{"compound": "ordered Ta0.5Nb0.5N", "space_group": "Cm, #8", "system": "+2.4% uniaxial deformation along [001]", "method": "revTPSS", "electronic DOS in a window of about ±0.4 eV centered on the Fermi energy [states/eV per atom]": 0.128}
{"compound": "LaLuAl2O6", "space_group": "R32", "system": "-1.2% biaxial strain in the (0001) plane", "method": "r²SCAN", "calculated minimum vertical band gap [eV]": 5.441}
{"compound": "NiO8Cl2", "system": "2D slab, +0.5% equibiaxial in-plane strain", "method": "PBEsol+U", "maximum site-projected spin moment [μ_B]": 1.724, "E_strained − E_unstrained [meV per atom]": 0.159, "avg. in-plane σ_2D (tension > 0) [N/m]": 0.282}
{"compound": "LaCuPS", "space_group": "P4/nmm, #129", "method": "GGA-PBE", "remark": "doubtful: it includes the strain energy of another functional's geometry", "E_form [eV per atom]": -1.0}
{"compound": "strontium titanium tin oxide Sr2TiSnO6", "space_group": "I4/m, #87", "system": "under uniaxial strain of +3% in the [110] direction, other dimensions fixed", "method": "SevenNet-0 (machine-learned potential)", "E_strained − E_unstrained [meV per atom]": 8.723, "axial stress under uniaxial loading (tensile positive) [GPa]": 6.905}
{"compound": "ordered Ga0.75Al0.25Sb", "space_group": "R3m, #160", "system": "-2% uniaxial deformation along [0001]", "method": "GGA-PBE", "a-axis length [Å]": 4.422, "c-axis lattice parameter [Å]": 42.12, "volumetric mass density [g/cm3]": 5.052, "average nearest-neighbor distance [Å]": 2.665, "shortest Al nearest-neighbour distance [Å]": 2.671, "maximum distance from Al to its first-shell neighbors [Å]": 2.689}
{"compound": "Ti4PdPt3Sn4", "space_group": "P-43m", "system": "+2.25% shear strain between [110] and [001]", "method": "SCAN", "effective mass of electrons [m0]": 1.45}
{"compound": "zinc aluminum antimonide Zn6AlSb", "space_group": "R-3m, #166", "method": "r²SCAN", "electronic DOS in a window of about ±0.2 eV centered on the Fermi energy [states/eV per atom]": 0.326}
{"compound": "beta′-NbRu", "system": "under an applied pressure of 3 GPa", "method": "GGA-PBE", "electronic DOS in a window of about ±0.2 eV centered on the Fermi energy [states/eV per atom]": 1.145, "mean Fermi velocity ⟨v_F⟩ [10⁵ m/s]": 4.726}
{"compound": "WMoS2Te2", "space_group": "Cm", "system": "-0.75% biaxial strain in the (100) plane", "method": "HSE06@PBE", "calculated band-gap energy [eV]": 1.4}
{"compound": "Sr2BiNbTe6", "space_group": "P-3m1", "method": "MACE-MPA-0 (machine-learned potential)", "minimum optical phonon frequency ω_min at the Γ point (imaginary modes negative) [cm^-1]": -52.32}
{"compound": "VOTe", "space_group": "Cmmm", "method": "GGA-PBE", "volumetric mass density [g/cm3]": 6.420, "average nearest-neighbor distance [Å]": 2.207, "a-axis length [Å]": 6.418, "b lattice parameter [Å]": 10.07, "c-axis lattice parameter [Å]": 3.115, "mean distance between the V site and its first-shell neighbors [Å]": 1.987}
{"compound": "GeSn2N4", "space_group": "Pm, #6", "system": "under an applied pressure of 6 GPa", "method": "GGA-PBEsol", "effective mass of electrons [m0]": 0.16}
{"compound": "Ni4TiGeO8", "space_group": "F-43m, #216", "method": "RPBE", "remark": "not the ground state", "calculated band-gap energy [eV]": 0.7}
{"compound": "ordered Al0.5Ga0.5", "space_group": "P4/mmm, #123", "system": "under an applied pressure of 8 GPa", "method": "GGA-PBE", "minimum optical phonon frequency ω_min at the Γ point (imaginary modes negative) [cm^-1]": 158.3}
{"compound": "ordered Sn0.5Ge0.5", "space_group": "Imm2, #44", "method": "GFN1-xTB (tight binding)", "volume [Å³ per atom]": 29}
{"compound": "molybdenum titanium selenide Mo3TiSe8", "space_group": "Pmm2, #25", "method": "SCAN", "electronic DOS in a window of about ±0.4 eV centered on the Fermi energy [states/eV per atom]": 0.294}
{"compound": "lithium zinc antimonide LiZnSb", "space_group": "P63mc, #186", "system": "+2.4% uniaxial deformation along [010]", "method": "PET-OMat-S (machine-learned potential)", "E_strained − E_unstrained [meV per atom]": 1.955, "axial stress under uniaxial loading (tensile positive) [GPa]": 1.248}
{"compound": "iron chloride FeCl2", "space_group": "C2/m, #12", "system": "+1.5% uniaxial deformation along [010]", "method": "GGA-PBEsol", "remark": "not the ground state", "calculated band-gap energy [eV]": 0.0}
{"compound": "ordered RuGe0.25Si0.75", "space_group": "R3, #146", "system": "+4.5% biaxial strain parallel to (11-20)", "method": "HSEsol", "remark": "doubtful: the k-points may have missed a band edge, or a crossing of bands", "calculated minimum vertical band gap [eV]": 0.338}
{"compound": "ordered Sn0.125Ge0.875Se", "space_group": "Cm, #8", "system": "+1.6% biaxial strain parallel to (001)", "method": "DFT-LDA", "calculated band-gap energy [eV]": 0.7}
{"compound": "GaAlN2", "space_group": "P3m1", "method": "GGA-PBEsol", "a-axis length [Å]": 3.146, "c-axis lattice parameter [Å]": 5.096, "volumetric mass density [g/cm3]": 4.741, "average nearest-neighbor distance [Å]": 1.909, "shortest Al nearest-neighbour distance [Å]": 1.898, "maximum distance from Al to its first-shell neighbors [Å]": 1.906}
{"compound": "Ga4TeSe3", "space_group": "P3m1", "system": "+2.4% uniaxial strain along [11-20]", "method": "PBE+D3(BJ)", "minimum optical phonon frequency ω_min at the Γ point (imaginary modes negative) [cm^-1]": 18.08}
{"compound": "intermetallic YSc", "space_group": "P-6m2, #187", "system": "-2.4% biaxial strain parallel to (0001)", "method": "GGA-PBE", "volume [Å³ per atom]": 28}
{"compound": "Nb2CN", "space_group": "P-3m1", "system": "+2% biaxial strain in the (0001) plane", "method": "GGA-PBE", "volume [Å³ per atom]": 11}
{"compound": "ordered Ga0.6Al0.4N", "space_group": "R3m, #160", "system": "+0.75% biaxial strain parallel to (0001)", "method": "GGA-PBEsol", "volume [Å³ per atom]": 11}
{"compound": "niobium selenide NbSe2", "system": "2D slab, +1% equibiaxial in-plane strain", "method": "DFT-LDA", "remark": "without LO-TO splitting", "highest-frequency Γ mode without LO–TO splitting [cm^-1]": 291}
{"compound": "thallium oxide Tl4O3", "system": "2D slab, +2% equibiaxial in-plane strain", "method": "GGA-PBEsol", "electron affinity χ [eV]": 3.7}
{"compound": "intermetallic Ti2AgCu", "space_group": "P4mm, #99", "system": "shear strain of +3.38% between the [001] and [100] directions", "method": "r²SCAN", "electronic DOS in a window of about ±0.2 eV centered on the Fermi energy [states/eV per atom]": 0.543, "mean Fermi velocity ⟨v_F⟩ [10⁵ m/s]": 3.807}
{"compound": "CaMn2PAs", "space_group": "P3m1, #156", "system": "under an applied pressure of 4 GPa", "method": "MACE-MPA-0 (machine-learned potential)", "volume [Å³ per atom]": 17}
{"compound": "orthorhombic LaTaO4", "lab value": "volume = 13.70 Å³/atom (diffraction)", "method": "GGA-PBE", "volume [Å³ per atom]": 14}
{"compound": "ordered GaSe0.5S0.5", "system": "2D slab", "method": "GGA-PBE", "remark": "doubtful", "electron affinity χ [eV]": 4.1}